Computed values

| Compound | Space group | Case | Functional | Remark | Calculated band gap E<sub>g</sub> [eV] | lab value |
|---|---|---|---|---|---|---|
| SiAsS | P-1 | 2D sheet, thickness 1 layer | HSE06+D3 | - | 2.50 | - |
| Al<sub>2</sub>Ti(100) surface | Pmmn | 6.2 Å thick film | DFT-PBEsol | - | 0.00 | - |
| Rh<sub>2</sub>Ir<sub>7</sub>(11-20) surface | P-31m | 7.0 Å thick film | hybrid DFT (HSE06) | - | 0.00 | - |
| ordered GaP<sub>0.4</sub>Sb<sub>0.6</sub>(11-20) surface | R3m | 8.3 Å thick film | DFT-PBEsol | - | 0.70 | GaP0.4Sb0.6 (alloy, zinc blende, F-43m): band gap = 1.04 eV (film, 300 K, spectroscopic ellipsometry) |
| Au<sub>8</sub>Pd<sub>2</sub>Y(100) surface | C2/m | 14.4 Å thick film | DFT (r2SCAN) | - | 0.00 | - |
| NbW<sub>2</sub>TiO<sub>8</sub> | - | film with its surfaces parallel to the (010) planes, with a thickness of about 10 Å, orientation given in the ordered crystal's own axes | hybrid DFT (HSE06) | - | 0.00 | - |
| La2GaAl2Si3 | Pm | - | HSE12s | - | 0.00 | - |
| SrCa2Zn2 | - | (100) film, about 9 Å thick (on the ordered crystal's own axes) | hybrid DFT (HSE06) | - | 0.00 | - |
| SnNiY | P-62m | - | hybrid DFT (HSE06) | - | 0.00 | - |
| Ga<sub>3</sub>PAs<sub>2</sub> | Cc | - | hybrid DFT (HSE06) | - | 1.82 | - |
| Y4Mg6SiGe3 | P1 | - | DFT-PBEsol | - | 0.00 | - |
| Zr<sub>3</sub>B<sub>4</sub>(010) surface | Immm | 8.8 Å thick film | SOGGA | - | 0.00 | - |
| Ga<sub>2</sub>CuAgSe<sub>4</sub> | I-4 | - | B3LYP | - | 1.36 | - |
| CdGeBr<sub>4</sub> | C2/m | - | r²SCAN+rVV10 | - | 2.76 | - |
| chalcopyrite CdSiSb<sub>2</sub> | - | - | hybrid DFT (HSE06) | - | 0.94 | - |
| SrCuZnGe2 | - | (100) film, about 9 Å thick (on the ordered crystal's own axes) | DFT (r2SCAN) | - | 0.00 | - |
| GaZnAu<sub>2</sub>La | I-4m2 | - | hybrid DFT (HSE06) | - | 0.00 | - |
| In<sub>5</sub>S<sub>7</sub>(110) surface | C2/m | 10.8 Å thick film | hybrid DFT (HSE06) | - | 0.00 | - |
| Cu<sub>2</sub>O<sub>3</sub> (copper(III) oxide) | Fdd2 | (010) facet, 8.9 Å thick film | HISS | - | 2.02 | - |
| Ba2PtAl2 | R-3m | (11-20) surface, 4.3 Å film | DFT (r2SCAN) | - | 0.00 | - |
| ordered Rb<sub>0.5</sub>K<sub>0.5</sub>MnF<sub>3</sub> | I-42m | - | DD-RSH-CAM | not the ground state | 8.08 | - |
| CaAl<sub>2</sub>O<sub>4</sub> (monocalcium aluminate) | P2<sub>1</sub>/m | (010) facet, 3.8 Å thick film | HSEsol | - | 5.15 | - |
| Ni<sub>2</sub>V<sub>5</sub>Ta | P-4m2 | - | HSE12s | - | 0.00 | - |
| Pb<sub>3</sub>O<sub>4</sub> (red lead) | P2<sub>1</sub>/c | - | mBJ | - | 2.50 | Pb3O4 (P42/mbc): band gap = 2.1 eV (n-type) |
| UNa<sub>4</sub>O<sub>5</sub>(001) surface | I4/m | 9.2 Å thick film | hybrid DFT (HSE06) | - | 3.88 | - |
| YbFeGe | C2/m | (010) surface, 8.2 Å film | DFT (r2SCAN) | - | 0.00 | - |
| AlRu<sub>4</sub>Ta<sub>2</sub>Ti(110) surface | P4/mmm | 10.9 Å thick film | HSEsol | - | 0.00 | - |
| Sn<sub>2</sub>Al<sub>3</sub>ZnCa<sub>3</sub>(10-10) surface | P-62m | 18.8 Å thick film | DFT-PBEsol | - | 0.00 | - |
| La<sub>5</sub>BaSb<sub>6</sub>(010) surface | C2/m | 13.9 Å thick film | HSEsol | - | 0.00 | - |
| Al<sub>2</sub>MoZr<sub>3</sub>N<sub>2</sub>(11-20) surface | P3m1 | 7.9 Å thick film | DFT-PBEsol | - | 0.00 | - |
| Ru<sub>2</sub>NbTi(110) surface | P4/mmm | 4.3 Å thick film | DFT-PBEsol | - | 0.00 | - |
| Sr2NiPt3Si4 | P-4m2 | - | vdW-DF3-opt2 | - | 0.00 | - |